Compound; Symmetry; Case; Method; Remark; Highest zone-center phonon frequency [cm⁻¹]; measured
ordered Sr0.5Ba0.5Hf0.5Ti0.5O3; #123; -; PBEsol; without LO-TO splitting; 799; -
ordered In0.5Al0.5As0.5Sb0.5; #115; -; r2SCAN; without LO-TO splitting; 340; -
TiSi; #65; -; MACE-MPA-0 (machine-learned potential); without LO-TO splitting; 376; -
AgNi; #123; -; SevenNet-0 (machine-learned potential); without LO-TO splitting; 214; -
ordered Sn0.5Si0.5O2; #46; -; MACE-MPA-0 (machine-learned potential); without LO-TO splitting; 1047; -
TiO2; #154; -; rev-vdW-DF2; without LO-TO splitting; 911; TiO2 (rutile, P42/mnm): highest zone-centre phonon = 826 cm⁻¹ (Raman-active B2g mode)
ZrRu2PbO6; #123; -; MACE-MPA-0 (machine-learned potential); without LO-TO splitting; 772; -
Al4NiPt3; #146; biaxially strained by -0.5% in the (0001) plane; PET-OMAD-S (machine-learned potential); without LO-TO splitting; 368; -
TaPb2ScO6; #38; biaxially strained by +3.6% in the (010) plane; PBEsol; without LO-TO splitting; 674; unstrained TaPb2ScO6 (Fm-3m): highest zone-centre phonon = 830 cm⁻¹ (Raman scattering)
B2NP; R3m; -; GFN1-xTB (tight binding); without LO-TO splitting; 953; -
ordered ZnSe0.5Te0.5; #160; -; Stillinger-Weber (force field); without LO-TO splitting; 314; -
CuMgO2; #187; -; SevenNet-l3i5 (machine-learned potential); without LO-TO splitting; 489; -
Zr2HfPb3O9; #156; biaxially strained by +1.5% in the (0001) plane; PBEsol; without LO-TO splitting; 759; -
ordered InTe0.5Se0.5; #160; -; vdW-DF-C09; without LO-TO splitting; 212; -
cubic perovskite BaMoO3; Pm-3m; at 15 GPa; PET-MAD-S 1.6 (machine-learned potential); without LO-TO splitting; 642; -
AgMg; #221; -; PET-OMAD-S (machine-learned potential); without LO-TO splitting; 210; -